Computed values

| Compound | Symmetry | Functional | Result | expt. |
|---|---|---|---|---|
| Ca2MgSi2 | P4/mbm, no. 127 | DFT-r2SCAN | ħω_p 3.21 eV; root mean square (RMS) electron velocity on the Fermi surface 4.36 ×10⁵ m/s; interconnect figure of merit ρλ 23.0 ×10⁻¹⁶ Ω m²; min. plasma freq. 2.97 eV; max. plasma freq. 3.64 eV; best-axis ρλ 14.9 ×10⁻¹⁶ Ω m² | - |
| ordered Hf0.5Ti0.5O2 | P1, no. 1 | DFT-r2SCAN | enthalpy of formation -3.54 eV atom⁻¹ | HfTiO4 (orthorhombic alpha-PbO2 type, disordered, Pbcn): formation enthalpy -2034 kJ/mol, or -3.513 eV/atom (powder, 298 K, oxide-melt solution calorimetry with tabulated oxide enthalpies) |
| Ca3PdAg2 | P4/mmm, no. 123 | DFT-r2SCAN | real part of the dielectric function at 633 nm -11; imaginary part of the dielectric function at 633 nm 7.7 | - |
| KTl4F5 | I4/m | DFT-r2SCAN | enthalpy of formation -2.06 eV atom⁻¹ | - |
| Rb2TiI4Cl2 | C2/m, no. 12 | r²SCAN+rVV10 | dNN(Ti–Cl) 2.31 Å; dNN(Ti–I) 2.78 Å; dNN(Rb–Cl) 3.45 Å | - |
| Zr6CN3 | R3, no. 146 | DFT-r2SCAN | ħω_p 2.55 eV; root mean square (RMS) electron velocity on the Fermi surface 2.43 ×10⁵ m/s; interconnect figure of merit ρλ 20.3 ×10⁻¹⁶ Ω m²; min. plasma freq. 2.52 eV; max. plasma freq. 2.56 eV; best-axis ρλ 20.1 ×10⁻¹⁶ Ω m² | - |
| Y3TcO7 | C222_1, no. 20 | DFT-r2SCAN | net spin moment 0.00 μB/atom | - |
| HfNiAuAl | P-3m1, no. 164 | DFT-r2SCAN | bulk modulus B 160 GPa | - |